DFT results

With PBE, we obtain for monoclinic PtNi3GeSi3 [Pm, #6] (ε_[001] = -3%, uniaxial) a density of states within about 0.2 eV of the Fermi energy of 0.291 states/eV per atom, a total energy per atom referenced to zero strain of 5.183 meV per atom and an applied uniaxial stress (σ > 0 for tension) of -4.268 GPa.
Calculations on hexagonal nickel magnesium germanide Ni4MgGe [P-6m2, #187] with PBE yield a density of states within about 0.2 eV of the Fermi energy of 0.625 states/eV per atom.
With TPSS, we obtain for tetragonal intermetallic CrFePd6 [I4mm, #107] a density of states within about 0.2 eV of the Fermi energy of 0.888 states/eV per atom, a spin polarization near EF of 15.57 % and a highest spin magnetic moment among all atomic sites of 3.203 μB.
Calculations on L21 TiCo2Sn with LDA (remark: doubtful: the smearing may have much effect on the result) yield a density of states within about 0.2 eV of the Fermi energy of 0.905 states/eV per atom, an average band velocity magnitude at EF of 1.904 10⁵ m/s, a spin polarization near EF of -16.62 % and a highest spin magnetic moment among all atomic sites of 0.777 μB. Experimentally, it has an ordered moment of 1.03 μB (for Co, Moment per Co).
With PBEsol, we obtain for monoclinic intermetallic Zr2Cr2WRe [C2/m, #12] a density of states within about 0.2 eV of the Fermi energy of 0.593 states/eV per atom, a polycrystalline shear modulus in the Voigt-Reuss-Hill approximation of 76.73 GPa and a Hill Young's modulus EH of 206.4 GPa.
With revPBE, we obtain for cubic intermetallic NiFe [Pm-3m, #221] (5 GPa) a density of states within about 0.2 eV of the Fermi energy of 1.542 states/eV per atom, a spin polarization near EF of -81.40 % and a highest spin magnetic moment among all atomic sites of 2.802 μB. When Fe0.5Ni0.5 (alloy, Fm-3m) at ambient pressure is measured, the ordered moment is 2.6 μB (for Fe, neutron diffraction and magnetometry).
Calculations on hexagonal zirconium diphosphide [P6/mmm, #191] with r2SCAN yield a density of states within about 0.2 eV of the Fermi energy of 0.545 states/eV per atom.
With PBEsol, we obtain for TiNbSi2 [Cmmm] (+2.4% biaxial strain in the (001) plane, other dimensions held) a density of states within about 0.2 eV of the Fermi energy of 0.540 states/eV per atom, a total energy per atom referenced to zero strain of 15.50 meV per atom and a mean in-plane stress σ∥ (positive = tensile) of 7.049 GPa.